wurtzite InN (P63mc), -1% biaxial strain in the (11-20) plane by PW91 → energy relative to the unstrained cell 1.893 meV/atom, mean in-plane stress, positive in tension -1.878 GPa
Cd3HgZn2Te6 (Cm) by r2SCAN → mean distance from the Te site to its 4 nearest neighbours 2.780 Å
O$_{4}$TaY (I$\bar{4}$m2), (001) in-plane biaxial strain of +2.4% by PBEsol → calculated smallest direct gap 2.867 eV [measured: unstrained O4TaY (C2/c): band gap = 5.0 eV (transmittance)]
delafossite CuInO$_{2}$, (10$\bar{1}$0) in-plane biaxial strain of +1% by PBEsol → energy relative to the unstrained cell 2.136 meV/atom
I$_{2}$Mg (P6$_{3}$/mmc) by PBEsol → calculated band gap 1.17 eV
FeCu2 (Fm-3m) by PET-OMat-S (machine-learned potential) → formation energy 0.64 eV/atom
ordered In0.5Ga0.25Al0.25P (P3m1) by GFN1-xTB (tight binding) → elastic constant C44 23.90 GPa
RhNiAl2 (P4/mmm) by PBE → lowest optical phonon at the zone centre (negative if imaginary) 151.7 cm⁻¹
Nb3Ru2Al7 (Fmmm), -1.5% biaxial strain in the (100) plane by PBE → calculated band gap 0.00 eV
Co$_{4}$CuRu (C2/m) by PBE → density of states within about 0.2 eV of the Fermi level 1.281 states/eV per atom, spin polarisation near the Fermi level -34.54 %, largest spin moment on one atom 1.537 μB
Fe3PdNi2 (C2/m), +2% biaxial strain in the (001) plane by PBEsol → density of states within about 0.2 eV of the Fermi level 0.852 states/eV per atom, spin polarisation near the Fermi level -60.98 %, largest spin moment on one atom 2.771 μB, energy relative to the unstrained cell 8.695 meV/atom, mean in-plane stress, positive in tension 5.931 GPa
Cd2SSe (P3m1), P3m1 order with 17% unlike pairs by RPBE → calculated band gap 0.76 eV
C$_{4}$HfSr (C2/m) by PBEsol → density of states at the Fermi level 0.251 states/eV per atom, shear modulus (Hill average) 50.56 GPa, Young's modulus (Hill average) 132.1 GPa
BaO$_{2}$SSn (P4/mmm), at p = 4 GPa by CHGNet 0.3.0 (machine-learned potential) → volume 17.8 Å³/atom
V3InO6 (R3), spins ferromagnetic by PBE → volume 23.0 Å³/atom
GePt$_{2}$Si (Pmn2$_{1}$), (010) in-plane biaxial strain of +0.5% by PBE → volume 16.2 Å³/atom
CoPd (P$\bar{6}$m2) by PBE → volume 13.4 Å³/atom
SSe$_{3}$Sn$_{4}$ (Pm), uniaxial strain ε = +2% along [001] by PBE → calculated band gap 0.61 eV [measured: unstrained SSe3Sn4 (alloy, Pnma): band gap = 0.94 eV (300 K)]
α-MoNa$_{2}$O$_{4}$, (001) plane strained biaxially by +2%, remaining dimensions unchanged by SCAN → calculated smallest direct gap 4.800 eV [measured: unstrained MoNa2O4 (Fd-3m): optical gap = 4.57 eV (absorption edge from [F(R)hv]^2 plot, UV-Vis diffuse reflectance)]
Hf$_{2}$NSe (Pmm2) by MACE-MPA-0 (machine-learned potential) → shear modulus (Hill average) 64.27 GPa, Young's modulus (Hill average) 170.0 GPa, Poisson's ratio (Hill average) 0.323, longitudinal speed of sound in a polycrystal 4.565 km/s, transverse speed of sound in a polycrystal 2.335 km/s, elastic Debye temperature 310.1 K
HfO$_{8}$TiZr$_{2}$ (C222) by PBEsol → lattice constant a 5.558 Å, lattice constant b 10.39 Å, lattice constant c 5.565 Å, density 5.546 g/cm³, mean distance to the nearest neighbour 2.004 Å, shortest distance from Zr to its first shell of neighbours 2.032 Å
CuAu-ordered AlGaN$_{2}$ by PBE → bulk modulus 182 GPa
S (P3$_{1}$21) by PET-OMAD-S+D3(BJ) (machine-learned potential) (remark: doubtful: it relaxed to a cell whose proportions differ from the given one's by over 8%) → elastic constant C44 26.99 GPa, Poisson's ratio (Hill average) 0.307 [measured: S (amorphous, glassy): Poisson's ratio = 0.379 (273 K)]
C$_{2}$Ta$_{2}$Ti (R$\bar{3}$m) by WC → density of states at the Fermi level 0.230 states/eV per atom